formula & symmetry & case & method & remark & result & experimental value \\
\hline
hexagonal-diamond Ge & P63/mmc & - & r2SCAN & doubtful: the gap is so narrow that the bands may be crossed or inverted & calculated band gap 0.07 eV & - \\
Ni6Al5Si & Cmmm & - & HSE06 & - & volume 11.6 Å³/atom & - \\
KAgMnF4 & P4/mmm & - & PBE+U & - & largest spin moment on one atom 4.650 μB & - \\
monoclinic AgAlCdTe3 & Cm, #8 & (001)-plane biaxial strain: +0.8% & LDA & - & calculated band gap 0.35 eV & - \\
monoclinic F3V & C2/m, #12 & - & LDA & - & volume 12.1 Å³/atom & F3V (R-3c): volume 12.95 Å³/atom (diffraction) \\
triclinic C4H6N4O3S2 & P-1, #2 & under 2 GPa & rev-vdW-DF2 & - & calculated smallest direct gap 3.210 eV & - \\
rhombohedral BiCsSSe & R3m, #160 & (0001)-plane biaxial strain: +0.8% & HSE06 & - & lattice constant a 4.292 Å; lattice constant c 24.53 Å; density 5.765 g/cm³; mean distance to the nearest neighbour 3.054 Å; shortest distance from Cs to its first shell of neighbours 3.480 Å; longest distance from Cs to its first shell of neighbours 3.614 Å & - \\
orthorhombic Co3O4Sr & Cmmm, #65 & - & PBEsol & without LO-TO splitting & top optical phonon 616 cm-1 & - \\
rhombohedral CaLa2MnO6 & R-3, #148 & - & PBEsol & - & volume 12.8 Å³/atom & - \\
orthorhombic Co3Ni7 & Amm2, #38 & - & r2SCAN & - & net moment 1.04 μB/atom & - \\
orthorhombic ordered Mo0.75W0.25Te2 & Imm2, #44 & -2.4% [100] uniaxial strain & rev-vdW-DF2 & - & uniaxial stress, positive in tension -3.184 GPa & - \\
cubic AlMoNiTa & F-43m, #216 & - & SOGGA & - & bulk modulus 203 GPa & - \\
monoclinic Mn2RhSe4 & C2/m, #12 & all spins aligned parallel & r²SCAN+SOC & - & net moment 0.99 μB/atom & - \\
MgCdMo2O8 & P2 & - & r²SCAN+rVV10 & doubtful: it includes the strain energy of another functional's geometry & energy of formation -2.28 eV/atom & - \\
tetragonal Al4LuNb2 & I4/mmm, #139 & - & vdW-DF2 & - & volume 19.0 Å³/atom & - \\
orthorhombic Cl3FK2V & Immm, #71 & ferromagnetic (110) planes stacked antiferromagnetically & r2SCAN & - & net moment 0.00 μB/atom & - \\